crystal	symmetry	system	measured	method	volume [Å³ per atom]
orthorhombic Ir2Mg6B	Pmm2	-	-	r2SCAN meta-GGA	18.1
orthorhombic In2Au8Ag	Immm	-	-	r2SCAN meta-GGA	19.0
trigonal Co3Si5P	P-3m1	-	-	r2SCAN meta-GGA	12.5
hexagonal V3Hf2Si	P63/mmc	-	-	DFT (PBEsol)	15.6
Ta4NiP	Cccm	-	-	r2SCAN meta-GGA	15.4
4H-ZnS	P63mc	-	volume 19.81 Å³/atom (4-layer polytype, diffraction)	r2SCAN meta-GGA	19.6
tetragonal AlZnMgNaS4	P-42c	-	-	r2SCAN meta-GGA	21.9
monoclinic AlScYLaO6	Pc	-	-	r2SCAN meta-GGA	11.7
tetragonal Zr2CsN3	I4/mmm	-	-	r2SCAN meta-GGA	16.5
HfNF	I41md	-	-	r2SCAN meta-GGA	15.0
alpha-Ga2O3	R-3c	-	Ga2O3 (C2/m): volume 10.44 Å³/atom (273 K, diffraction)	r2SCAN meta-GGA	9.6
L21 InTiNi2	-	-	-	DFT (PBEsol)	13.8
tetragonal WTiC2	P4/mmm	-	-	DFT (PBEsol)	10.0
tetragonal Fe2K2SiO6	P43	-	-	r2SCAN+U	16.4
CaCdHf2O6	R-3	-	-	r2SCAN meta-GGA	13.3
WC-type VN	P-6m2	-	VN (Fm-3m): volume 8.77 Å³/atom (diffraction)	r2SCAN meta-GGA	8.5
tetragonal InAuTa6	P4/mmm	-	-	r2SCAN meta-GGA	18.2
hexagonal Ti3ZrHf5	P63/mcm	-	-	r2SCAN meta-GGA	20.8
α-WB	I41/amd	-	volume 10.27 Å³/atom (diffraction)	r2SCAN meta-GGA	10.3
TeO3	Fd-3m	-	TeO3 (R-3c): volume 11.35 Å³/atom (diffraction)	r2SCAN+rVV10	15.6
Al5TiO9	P-1	no spin	-	r2SCAN meta-GGA	8.8
Ta3C	C2/m	-	-	r2SCAN meta-GGA	15.2
Ca4PbTi3O12	P21/c	-	-	DFT (PBEsol)	11.7
tetragonal ordered In0.25Al0.75N	I-42m	-	-	r2SCAN+rVV10	11.5
cubic Ti2C	-	-	-	r2SCAN meta-GGA	13.3
orthorhombic Be2RuNi2Th	Cmmm	-	-	r2SCAN meta-GGA	13.3
tetragonal Ta6LiC6F2	P-4m2	-	-	r2SCAN meta-GGA	11.3
monoclinic Ta3TiC2	P21/c	without spin polarization	-	r2SCAN meta-GGA	13.6
orthorhombic Al2PtHo	Cmcm	-	-	r2SCAN meta-GGA	18.7
tetragonal Ta4CuNa3O12	P42/nmc	-	-	r2SCAN meta-GGA	11.4
Rb3LuNb2O8	P-3m1	-	-	r2SCAN meta-GGA	18.4
trigonal Cr5ZnS6	P-31m	-	-	r2SCAN meta-GGA	16.1